Computed values

PBE+D3(BJ) gives the (11-20) surface plane of rhombohedral ordered Cd0.5Zn0.5O [#160] (3.4 Å thick film) an E_vac − E_CBM of 3.87 eV.
DFT-PBEsol gives tetragonal ordered SrTi0.5Zr0.5O3 [#124] a formation energy of -3.32 eV per atom.
DFT (LDA) predicts that a Ge atom occupying an Al lattice site (4-fold site) in rhombohedral Al4 Cu1 Pt1 [#166] (1 out of 16) has a mean density of states in a window of roughly ±0.4 eV centred on EF of 0.330 states/eV per atom.
r2SCAN+D3(BJ)-ATM gives the (110) surface of MgZn4O5 [I4/mmm] (4.3 Å film) an E_vac − E_CBM of 3.48 eV. In experiments on Zn0.8Mg0.2O (P63mc), the electron affinity is 3.7 eV (film, UPS and UV-vis Tauc gap).
PBE+D3(BJ) gives a sheet of monoclinic ordered In0.75Ga0.25Te0.25Se0.75 [#8] (number of layers: 2) a mean distance to the closest neighbouring atom of 2.614 Å, a geometric thickness (center to center of the outermost atoms) of 13.72 Å and a mean interlayer d-spacing of 8.317 Å.
DFT-PBE gives the (110) surface plane of tetragonal Hf1 N3 Ti2 [#139] (8.7 Å thick film) a vacuum work function of 2.49 eV.
DFT (LDA) predicts that a sheet of trigonal Al1 Bi1 S3 [#156] (number of layers: 3) (remark: doubtful) has a vacuum work function of 3.84 eV.
PBE+D3(BJ) gives a Cl atom occupying a Se lattice site (site 1 of 5) in trigonal ordered WS0.75Se1.25 [#156] (20% Cl doping) a cell length a of 3.203 Å, a c lattice constant of 25.37 Å, an avg. dopant–NN distance (3 neighbors) of 2.588 Å and a relative change in volume per atom of -0.658 %.